DFT results

| crystal | space group | system | theory | result | experiment |
|---|---|---|---|---|---|
| AlIn<sub>2</sub>N<sub>3</sub> | Cmc2<sub>1</sub> | neutral aluminum monovacancy (V<sub>Al</sub>), 24-atom supercell, referenced to the pure elements | PET-OMat-S (machine-learned potential) | formation energy 8.63 eV | - |
| Sr2PbO4-type Cd<sub>2</sub>O<sub>4</sub>Sn | - | - | optB88-vdW | volume 13.3 Å³/atom | volume 12.51 Å³/atom (diffraction) |
| BiSbTe<sub>3</sub> | R3m | two-dimensional crystal, 3-layer stack | PBEsol+D3 | calculated smallest direct gap 0.356 eV | - |
| STi | P-6m2 | substitutional hafnium on the titanium site (Hf<sub>Ti</sub>), site fraction 1/18 | DFT (PBE) | lattice constant a 3.276 Å; lattice constant c 3.233 Å; mean distance from the doped site to its 6 nearest neighbours 2.531 Å; change in volume per atom 1.004 % | - |
| Si<sub>2</sub>W | - | slab cut parallel to the (001) plane, t ≈ 12 Å, outermost Si atoms replaced with As | PBE+SOC | work function 4.90 eV | - |
| ClIn(001) surface | Cmcm | 20.3 Å thick | r2SCAN meta-GGA | mean distance to the nearest neighbour 2.807 Å; distance between the film's outermost nuclei 17.50 Å; shortest distance between two atoms 2.713 Å | - |
| Au<sub>3</sub>CuSn<sub>4</sub>(100) surface | C2/m | 5.4 Å thick | PW91 | density of states within about 0.2 eV of the Fermi level 0.460 states/eV per atom | - |
| SeTaTe | R3m | two-dimensional crystal, 1 monolayer | DFT (PBEsol) | calculated band gap 0.00 eV | - |
| SnS | Pnma | (010) surface, 6.0 Å film | DFT (PBEsol) | electron affinity 4.28 eV | SnS (Pnma): electron affinity 3.65 eV (single crystal, 300 K, XPS and IPES) |
| GeSSeSn | P2<sub>1</sub>/m | two-dimensional crystal, 2-layer stack | rev-vdW-DF2 | ionization potential 4.93 eV | - |
| Al<sub>7</sub>Co | P-6m2 | neutral cobalt antisite on the aluminum site (Co<sub>Al</sub>) (site 4 of 4), 32-atom supercell | DFT (PBEsol) | density of states within about 0.4 eV of the Fermi level 0.500 states/eV per atom; spin polarisation near the Fermi level -4.67 %; largest spin moment on one atom 0.374 μB | - |
| YCuZn2 | Fm-3m | - | rSCAN | density of states within about 0.4 eV of the Fermi level 0.347 states/eV per atom | - |